With GGA-PBEsol, we obtain for monoclinic Hf₂TiIrO₈ [C2/m] (biaxially strained by -4.5% in the (001) plane) an average volume per atom of 11 A^3/atom.

Calculations on orthorhombic PbSnSe₂ [Amm2] (+2% strain applied along the [010] axis) with LDA yield an average volume per atom of 26 A^3/atom.

Calculations on trigonal Ru₄RhNi [P3m1] (under 7.5 GPa) with PET-OMat-S (machine-learned potential) yield an average volume per atom of 13 A^3/atom.

With r²SCAN, we obtain for tetragonal Lu₂Ni₈ZnAu [P4̄m2] an average volume per atom of 13 A^3/atom.

As measured, BiTe (Fm-3m) has a volume of 33.85 Å³/atom (diffraction). Calculations on cubic BiTe [Fm3̄m] with MACE-MPA-0 (machine-learned potential) yield an average volume per atom of 34 A^3/atom.

In experiments on unstrained URhAl (P-62m), the volume is 18.79 Å³/atom (diffraction). Calculations on hexagonal URhAl [P6̄2m] (+1.5% strain applied along the [0001] axis) with PET-OMat-S (machine-learned potential) yield an average volume per atom of 19 A^3/atom.

Calculations on tetragonal Fe₆GaCd [P4/mmm] with GGA-PBEsol yield an average volume per atom of 12 A^3/atom.

Calculations on cubic Ba₂AlBiO₆ [Fm3̄m] with SOGGA yield an average volume per atom of 13 A^3/atom.

Calculations on tetragonal EuNiGe₃ [I4mm] with MACE-MPA-0 (machine-learned potential) yield an average volume per atom of 19 A^3/atom.

Calculations on monoclinic In₃GaSe₃S [Cm] (biaxially strained by -1% in the (100) plane) with rev-vdW-DF2 yield an average volume per atom of 27 A^3/atom.

In the lab, C8H32B6CrO2 (P21/c) at ambient pressure shows a volume of 8.84 Å³/atom (193 K, diffraction). Calculations on monoclinic C₈H₃₂B₆CrO₂ [P2₁/c] (under 3 GPa) with rVV10 (remark: not the ground state; doubtful: the cell isn't fully relaxed) yield an average volume per atom of 7 A^3/atom.

Calculations on tetragonal TaRuFe₂ [P4/mmm] with GGA-PBEsol yield an average volume per atom of 13 A^3/atom.

Calculations on orthorhombic RuW₃Ni₂Cu₂Al₈ [Fmmm] with HSE yield an average volume per atom of 14 A^3/atom.

With MACE-MPA-0 (machine-learned potential), we obtain for trigonal Ge₃Si₂C [P3m1] (under 6 GPa) an average volume per atom of 17 A^3/atom.

With GGA-PBEsol, we obtain for orthorhombic MoSe₃ [Imma] an average volume per atom of 22 A^3/atom.

With r²SCAN, we obtain for tetragonal K₂TeI₂Br₂ [P4₂/mnm] an average volume per atom of 41 A^3/atom.

Calculations on triclinic Au₄AlGa₃O₈ [P1] with r²SCAN yield an average volume per atom of 15 A^3/atom.

Calculations on cubic HfFeRhIn [F4̄3m] with r²SCAN yield an average volume per atom of 16 A^3/atom.

Calculations on monoclinic Y₅ScNi₂Zn₄ [C2/m] (biaxially strained by +1% in the (001) plane) with HSE12s yield an average volume per atom of 21 A^3/atom.

In experiments on CeAu2In (Fm-3m), the volume is 22.28 Å³/atom (diffraction). Calculations on L21 CeAu₂In with optPBE-vdW yield an average volume per atom of 23 A^3/atom.

With PET-MAD-S 1.6 (machine-learned potential), we obtain for rhombohedral Ga₃AlNSb₃ [R3m] an average volume per atom of 25 A^3/atom.

Calculations on tetragonal Fe₂SnSi [P4/mmm] with GGA-PBEsol yield an average volume per atom of 12 A^3/atom.

With rVV10, we obtain for C3H20N4S10 [Fmm2] an average volume per atom of 14 A^3/atom.

With r²SCAN, we obtain for orthorhombic ZnHg₂S₂Se [Cmc2₁] an average volume per atom of 25 A^3/atom.

With rev-vdW-DF2, we obtain for trigonal Ta₂SnS₄Te₂ [P3m1] an average volume per atom of 23 A^3/atom.

With r²SCAN, we obtain for orthorhombic PbMg₂Se₂Te [Immm] (+0.75% strain applied along the [001] axis) an average volume per atom of 26 A^3/atom.

With PET-OMAD-S (machine-learned potential), we obtain for monoclinic ZnMg₂S₂Se [C2] an average volume per atom of 19 A^3/atom.

With EAM (force field), we obtain for tetragonal CoPt₃Al₁₂ [P4/mmm] an average volume per atom of 15 A^3/atom.

Calculations on NaMg2InSe4 [Ama2] with r²SCAN yield an average volume per atom of 28 A^3/atom.

With r2SCAN+rVV10, we obtain for trigonal NiPt₃O₈ [P3̄m1] (biaxially strained by +0.75% in the (0001) plane) an average volume per atom of 11 A^3/atom.

Calculations on rhombohedral Pd₆Te₅S [R32] with SevenNet-0 (machine-learned potential) (remark: doubtful: it relaxed to a cell whose proportions differ from the given one's by over 8%) yield an average volume per atom of 21 A^3/atom.

With LDA, we obtain for tetragonal Ca₅PdAu₄ [P4/mmm] an average volume per atom of 21 A^3/atom.